Computed values

Mo5W (space group P4/mmm), on the lattice of Ta5W by r²SCAN => computed band gap Eg 0.00 eV
orthorhombic ScLuS2F2 (space group Imma, #74) by HSE => mean atomic volume 14.6 Å^3/atom
monoclinic YSc3Al4Pb4 intermetallic (space group Cm, #8) by GGA-PBEsol => ΔHf -0.29 eV/atom
trigonal Sn2GeSi5 (space group P3m1, #156) by HSE => mean atomic volume 23.8 Å^3/atom
tetragonal Ga3AlN4 (gallium aluminum nitride) (space group I-42m, #121), +2.4% biaxial strain in the (001) plane by HSE => computed band gap Eg 3.36 eV; vs measured: Al0.25Ga0.75N (alloy, amorphous): optical gap 4.1 eV (film, from transmission cutoff near 300 nm, UV-visible transmission)
rhombohedral Zn4MgSe2Te3 (space group R3m, #160), +2% uniaxial strain along [1-100], other dimensions held by rev-vdW-DF2 => computed band gap Eg 0.40 eV
tetragonal CsKTe (cesium potassium telluride) (space group P4/nmm, #129) by PET-OMAD-S+D3(BJ) (machine-learned potential) => mean atomic volume 42.1 Å^3/atom
monoclinic BiCaS2Cl (space group C2/m, #12) by r2SCAN+D4 => ε∞ (isotropic average) 5.314, orientationally averaged refractive index in the long-wavelength limit 2.305
BaIrAsO6 (space group P312) by HISS => mean atomic volume 14.1 Å^3/atom
hexagonal CdAgBi intermetallic (space group P63mc, #186), on the lattice of SrAgBi by GGA-PBEsol => density of states N(E) averaged over approximately EF ± 0.2 eV 0.310 states/eV per atom
TlHgInCl6 (space group P312) by r²SCAN => hole effective mass (harmonic mean over directions) 0.919 m0
tetragonal RbF2 (rubidium fluoride) (space group I4/mmm, #139) by PET-OMat-S (machine-learned potential) => min. optical phonon freq. at Γ (imag. as negative) 82.55 1/cm
triclinic Ga2CdS3Se (space group P1, #1) by GGA-PBEsol (remark: without LO-TO splitting) => highest Γ-point phonon frequency 350 1/cm
Cd2Zn5S7 (space group R3m) by HSE => computed band gap Eg 2.58 eV
tetragonal AgSn4 intermetallic (space group I4/mmm, #139) by r²SCAN (remark: without LO-TO splitting) => highest Γ-point phonon frequency 108 1/cm
Li2SnO3 (space group Cmmm), -1.2% uniaxial strain along [100] by HSE => computed direct band gap 4.535 eV, E(ε) − E(0) 1.238 meV atom⁻¹, σ_uniaxial (tensile > 0) -3.266 GPa
tetragonal CaPtN (calcium platinum nitride) (space group P42/mmc, #131), +3% biaxial strain in the (110) plane by GGA-PBEsol => min. optical phonon freq. at Γ (imag. as negative) 54.36 1/cm
tetragonal Hf4RhZn intermetallic (space group P4/mmm, #123), +3% biaxial strain in the (001) plane, other dimensions held by r²SCAN => min. optical phonon freq. at Γ (imag. as negative) 54.69 1/cm
orthorhombic VNi2 intermetallic (space group Cmcm, #63) by MACE-MPA-0 (machine-learned potential) => mean atomic volume 11.6 Å^3/atom; vs measured: VNi2 (Immm): volume 11.57 Å³/atom (diffraction)
rhombohedral Ti3Mg2 intermetallic (space group R-3m, #166) by EAM (force field) => bulk modulus B 108 GPa
tetragonal TaNiCuSi2 (tantalum nickel copper silicide) (space group I-4m2, #119) by SG4 => density of states N(E) averaged over approximately EF ± 0.2 eV 0.217 states/eV per atom, Voigt–Reuss–Hill shear modulus 75.01 GPa, Hill-averaged Young's modulus 200.4 GPa, single-crystal elastic constant C11 260.8 GPa, single-crystal elastic constant C12 188.7 GPa, single-crystal elastic constant C13 159.3 GPa
tetragonal Cr2Pd intermetallic (space group P4/nmm, #129), at 2 GPa by CHGNet 0.3.0 (machine-learned potential) => mean atomic volume 12.9 Å^3/atom
monoclinic AuRbICl (space group Cm, #8), on the lattice of KAuICl by evGW@r2SCAN => computed direct band gap 6.987 eV
LuAgSSe (space group R-3m) by PET-OMAD-S (machine-learned potential) => mean atomic volume 21.7 Å^3/atom